Within r2SCAN+U, Ba4Mn3ZrO12 in R-3m is found to have a volume of 13 Å³/atom.
FeTaO4 in P2/c was studied in r2SCAN+U, where its volume equals 11 Å³/atom.
Within r2SCAN+rVV10, CsCeCuS3 in Cmcm is found to have a volume of 26 Å³/atom.
Within r²SCAN, Na2ZnSiO4 in Pc is found to have a volume of 12 Å³/atom. In the lab, Na2ZnSiO4 (Pc) shows a volume of 12.51 Å³/atom (diffraction).
Within r²SCAN, TiSnO4 in I-4m2 is found to have a volume of 13 Å³/atom.
Within r²SCAN, AgMnCr4Se8 in F-43m is found to have a volume of 22 Å³/atom.
Sr2Hf3S8 in C2/m was studied in r2SCAN+rVV10, where its volume equals 25 Å³/atom.
Sr2InTaO6 in I4/m was studied in r²SCAN, where its volume equals 13 Å³/atom. When it is measured, the volume is 13.68 Å³/atom (diffraction).
Within r²SCAN, BiMgO3 in R3 is found to have a volume of 13 Å³/atom.
Within r²SCAN, Sr3CaRhO6 in R-3c is found to have a volume of 14 Å³/atom.
bridgmanite (MgSiO3) in Pnma was studied in r²SCAN, where its volume equals 8 Å³/atom. Experiment gives it a volume of 8.13 Å³/atom (diffraction).
Within r²SCAN, ZrPdAs in P-62m is found to have a volume of 17 Å³/atom. When ZrPdAs (Pmmn) is measured, the volume is 16.72 Å³/atom (diffraction).
Mg6ZrO8 in Fm-3m was studied in r²SCAN, where its volume equals 11 Å³/atom.
Within r²SCAN, CaHfS3 in Pnma is found to have a volume of 22 Å³/atom.
Within r²SCAN, Ag2Pd(SO4)2 in P-1 is found to have a volume of 14 Å³/atom.
MgNH in P6/m was studied in r²SCAN, where its volume equals 12 Å³/atom. Measurements on it find a volume of 11.87 Å³/atom (300 K, diffraction).
CsCl-type PbSe was studied in r2SCAN+rVV10, where its volume equals 26 Å³/atom. When PbSe (Fm-3m) is measured, the volume is 28.45 Å³/atom (120 K, diffraction).
Within r2SCAN+rVV10, AuBrF6 in P2_1 is found to have a volume of 15 Å³/atom. When it is measured, the volume is 16.37 Å³/atom (diffraction).
Ba2MgS3 in Pnma was studied in r2SCAN+rVV10, where its volume equals 27 Å³/atom.
Within r2SCAN+rVV10, Ag2ZnSnTeS3 in Cm is found to have a volume of 24 Å³/atom.
weberite-type Ag2Te2O7 was studied in r²SCAN, where its volume equals 13 Å³/atom.
NbSe2Br2 in C2/m was studied in r2SCAN+rVV10, where its volume equals 26 Å³/atom. Experimentally, NbSe2Br2 (C2/m) has a volume of 25.58 Å³/atom (293 K, diffraction).
CuCoPtS4 in Imma was studied in r²SCAN, where its volume equals 16 Å³/atom.
NaNbO2 in P6_3/mmc was studied in r²SCAN, where its volume equals 11 Å³/atom. As measured, it has a volume of 11.01 Å³/atom (diffraction).